DFT results

At the r²SCAN level, BeSi2Y2 in Pmm2 shows a net spin moment of 0.04 μB per atom.
At the r²SCAN level, Al4LaRhSi2 in P4/mmm shows a net spin moment of 0.00 μB per atom.
At the r²SCAN level, MnSi2W4 in C2/c shows a net spin moment of 0.04 μB per atom.
According to r²SCAN, half-Heusler AsCoZr has a net spin moment of 0.00 μB per atom.
According to r²SCAN, CoErGe in P6_3mc (remark: 4f moments left out) has a net spin moment of 0.00 μB per atom.
According to r²SCAN, HgO12W4 in Im-3m has a net spin moment of 0.02 μB per atom.
According to r²SCAN, Co3Pd3C in P31m (remark: the magnetic order is undecided) has a net spin moment of 0.78 μB per atom.
At the r²SCAN level, C6MnMo9W2 in Cm shows a net spin moment of 0.00 μB per atom.
According to r²SCAN, HfRh4In3 in I4/mmm has a net spin moment of 0.00 μB per atom.
At the r²SCAN level, CoHMn3 in P4/mmm shows a net spin moment of 1.09 μB per atom.
According to r²SCAN, Ge3Nb in F222 has a net spin moment of 0.00 μB per atom.
According to r²SCAN, Heusler Co2FeGe in Fm-3m has a net spin moment of 1.50 μB per atom. In the lab, it shows a saturation moment per atom of 1.42 μB (polycrystal, saturation magnetisation at 5 K).
At the r²SCAN level, Ba3O5Zn2 in P2_1/c shows a net spin moment of 0.00 μB per atom.
At the r2SCAN+rVV10 level, Cu5Se3 in P4_2/mnm shows a net spin moment of 0.00 μB per atom.
At the r2SCAN+U level, Li2Fe3O5 in Cmcm shows a net spin moment of 0.00 μB per atom.
According to r²SCAN, C2Ni2Sr in C2 has a net spin moment of 0.00 μB per atom.
At the r2SCAN+rVV10 level, BiLiS2 in Pnma shows a net spin moment of 0.00 μB per atom.
At the r2SCAN+rVV10 level, AgAsSe3 in I4/mmm shows a net spin moment of 0.00 μB per atom.
According to r²SCAN, Se5Sn2Sr in Cmcm has a net spin moment of 0.00 μB per atom.
According to r²SCAN, AlNi2W in P-1 (remark: the magnetic order is undecided) has a net spin moment of 0.04 μB per atom.
At the r²SCAN level, (CO2)3(Cl2) in R-3c shows a net spin moment of 0.00 μB per atom.
At the r²SCAN level, FeO3Sm in R3c (remark: 4f moments left out) shows a net spin moment of 0.00 μB per atom. Measurements on FeO3Sm (orthoferrite, Pnma) find a saturation moment per atom of 0.0082 μB (in a saturating field, weak ferromagnetic moment of canted antiferromagnet).
According to r2SCAN+U, CoF6Nb in Cmmm (remark: the magnetic order is undecided) has a net spin moment of 0.38 μB per atom.
According to r2SCAN+U, Fe2Ni2O5 in C2/m has a net spin moment of 0.00 μB per atom.